First-principles data

## K2AgCl3 in P-3m1
PET-MAD-S 1.6 (machine-learned potential) results
heat of formation: -1.70 eV per atom

## PbGeO3 in Pm-3m
GGA-PBE results
remark: doubtful
mean density of states in a window of roughly ±0.2 eV centred on E_F: 0.046 states/eV per atom

## Rb6ClBr5 in C2/m
HSE06@PBE results
calculated bandgap energy: 5.27 eV

## Ba5OSe4 in I4/mmm
SevenNet-l3i5 (machine-learned potential) results
remark: without LO-TO splitting
maximum zone-center phonon frequency (no LO-TO splitting): 252 cm⁻¹

## ordered W0.5Mo0.5O3 in P4cc, -2.4% biaxial strain in the (001) plane
DFT-LDA results
strain energy per atom: 12.72 meV atom⁻¹
mean in-plane stress σ_∥ (positive = tensile): -7.209 GPa

## Sr2ZrTiO6 (strontium zirconium titanium oxide) in Pmm2, at 2 GPa
GLLB-SC results
calculated bandgap energy: 4.55 eV

## WAsI in P-6m2
DFT-LDA results
heat of formation: 0.24 eV per atom

## CsCl-type FeV, -0.5% biaxial strain in the (001) plane
DFT-LDA results
mean density of states in a window of roughly ±0.2 eV centred on E_F: 1.507 states/eV per atom
avg. Fermi velocity v_F: 2.575 10⁵ m/s
degree of spin polarisation around E_F: 57.94 %
maximum local spin moment: 0.731 Bohr magnetons
expt.: unstrained FeV (CsCl type, ordered, Pm-3m): ordered moment 1.14 μB (for Fe, approximate, derived from sublattice moments of 80% ordered sample)

## SnGeSi6O16 in C2, +1% biaxial strain in the (010) plane
PET-OMat-S (machine-learned potential) results
average volume per atom: 16.3 Å^3/atom

## CdSnO2 (cadmium tin oxide) in P4/nmm, at 1 GPa
DFT-LDA results
directionally averaged hole effective mass (harmonic mean): 0.830 m0

## InTe, sheet, -2% biaxial strain in its plane
PBE0@PBE results
calculated E_g (direct): 3.068 eV

## ZrMo5N6 (zirconium molybdenum nitride) in C2/m
GGA-PBE results
mean density of states in a window of roughly ±0.4 eV centred on E_F: 0.391 states/eV per atom

## rutile HfO2 in P4_2/mnm
r²SCAN results
average volume per atom: 12.4 Å^3/atom
expt.: HfO2 (P21/c): volume 11.53 Å³/atom (diffraction)

## ScSbSeTe2 in P21/m
PET-OMAD-S+D3(BJ) (machine-learned potential) results
bulk modulus K: 41 GPa

## CSiO4 in I41md, +1.2% uniaxial strain along [110]
PBEsol+D3 results
directionally averaged hole effective mass (harmonic mean): 1.957 m0

## ordered CdS0.75Se0.25 in P3m1, -1% biaxial strain in the (0001) plane
PET-OMat-S (machine-learned potential) results
average volume per atom: 26.8 Å^3/atom